Simulation summary

## GaAuZr2 (Cmmm)
DFT (PBEsol) results
calculated energy band gap: 0.00 eV

## GaLaOSe2 (Pbcm)
MACE-MPA-0 (machine-learned potential) results
compression modulus: 67 GPa

## Cu2RuW (Amm2)
PET-OMat-S (machine-learned potential) results
remark: without LO-TO splitting
highest Γ-point phonon frequency: 251 cm^-1

## V5Al (Cmmm)
HSE06 hybrid DFT results
near-Fermi-level density of states (DOS, window half-width ≈ 0.2 eV): 0.568 states/eV per atom

## SnCs2Cl4Br2 (C2/m)
DFT-LDA results
conduction-band effective mass: 0.59 m₀

## LiKS (P6_3/mmc)
DD-r²SCANH results
calculated energy band gap: 4.89 eV

## TlCdP3O6 (R3)
r2SCAN meta-GGA results
formation energy: -1.65 eV atom⁻¹

## GaCl2I (C2/m)
DFT-LDA results
remark: doubtful: it relaxed to a cell whose proportions differ from the given one's by over 8%
min. optical phonon freq. at Γ (imag. as negative): 38.35 cm^-1

## Rb2SCl6 (Fm-3m), +1% strain along [111], no Poisson relaxation
r2SCAN meta-GGA results
static relative permittivity: 7.9

## Zn5S3Te2 (Imm2)
PET-OMat-S (machine-learned potential) results
formation energy: -0.64 eV atom⁻¹

## ZrScY2P4 (P2/m)
OFR2 results
near-Fermi-level density of states (DOS, window half-width ≈ 0.2 eV): 0.224 states/eV per atom

## Sn2Be2PAs3 (C2)
r2SCAN meta-GGA results
formation energy: -0.27 eV atom⁻¹

## ZnNi2CaSr (Imm2)
DFT (PBEsol) results
formation energy: -0.15 eV atom⁻¹

## AgK2Sb (Cmcm), -1.5% axial strain in the [100] direction
B3PW91 results
volume: 35.0 A^3/atom
observed: unstrained AgK2Sb (C2221): volume = 33.97 Å³/atom (diffraction)

## ScAuAg2 (P4mm)
DFT (PBEsol) results
product of resistivity and electron mean free path, averaged over directions: 12.78 10⁻¹⁶ Ω m²
(ρλ)_ab: 15.54 10⁻¹⁶ Ω m²
ρ × λ parallel to the c axis: 9.427 10⁻¹⁶ Ω m²
VRH Poisson's ratio: 0.358

## Hg2SSe (I-42d)
DFT-LDA results
formation energy: -0.25 eV atom⁻¹

## TiZrGe (P-62m)
DFT-LDA results
near-Fermi-level density of states (DOS, window half-width ≈ 0.2 eV): 0.656 states/eV per atom

## ZnBeCd2S2Se2 (Pm)
MACE-MPA-0 (machine-learned potential) results
compression modulus: 57 GPa

## NiRh4 (I4/m), at p = 5 GPa
HSE03 results
min. optical phonon freq. at Γ (imag. as negative): 149.7 cm^-1

## SnInAu (P4_2/mmc)
PET-MAD-S 1.6 (machine-learned potential) results
modulus of rigidity (Hill average): 10.55 GPa
Hill-averaged Young's modulus: 30.00 GPa
stiffness matrix element C11: 74.93 GPa
stiffness matrix element C12: 62.58 GPa
stiffness matrix element C13: 53.32 GPa
stiffness matrix element C33: 86.09 GPa

## Au2SrGe2 (I4/mmm)
TPSS results
formation energy: -0.43 eV atom⁻¹

## LaAuCdGe2 (I-4m2)
r2SCAN meta-GGA results
near-Fermi-level density of states (DOS, window half-width ≈ 0.2 eV): 0.461 states/eV per atom
Drude plasma energy ħω_p averaged over directions: 4.521 eV
intraband plasma energy for polarisation parallel to the basal plane: 3.739 eV
Drude plasma frequency for light polarized along c: 5.777 eV
product of resistivity and electron mean free path, averaged over directions: 15.42 10⁻¹⁶ Ω m²
(ρλ)_ab: 23.27 10⁻¹⁶ Ω m²

## InAuHf (F-43m), (001) plane strained biaxially by +2%
DFT (PBEsol) results
volume: 22.2 A^3/atom

## Sr2ZnO2I2 (C2/m)
DFT (PBEsol) results
conduction-band effective mass: 0.31 m₀

## RuLiF6 (P312), (0001)-plane biaxial strain: +2.4%, cell clamped out of plane
r²SCAN-L results
magnetic moment: 0.38 μB/atom

## copper(I) tetracyanoborate (CuBC4N4) (P-43m)
N12 results
min. optical phonon freq. at Γ (imag. as negative): 101.5 cm^-1
average electronic part of the relative permittivity: 2.947
polarization-averaged long-wavelength refractive index: 1.717
birefringence Δn (ne − no): 0.000

## BiAg2Ni3 (P-6m2), same cell size and shape as Ni3In2Bi
DFT (PBEsol) results
remark: without LO-TO splitting
highest Γ-point phonon frequency: 221 cm^-1

## GaCaSr2N3 (P4/mmm)
DFT (PBEsol) results
min. optical phonon freq. at Γ (imag. as negative): 61.91 cm^-1

## GaSbO4 (F-43m)
r2SCAN meta-GGA results
remark: doubtful
harmonic average of the effective mass of holes over crystal directions: 2.578 m₀

## Cu4AgTa (F-43m)
EAM (force field) results
remark: without LO-TO splitting
highest Γ-point phonon frequency: 368 cm^-1

## TaCuNa2S4 (I-42m)
mBJ results
harmonic average of the effective mass of holes over crystal directions: 2.643 m₀

## RhIrNb2 (P4/mmm)
RPA@r²SCAN results
formation energy: -0.50 eV atom⁻¹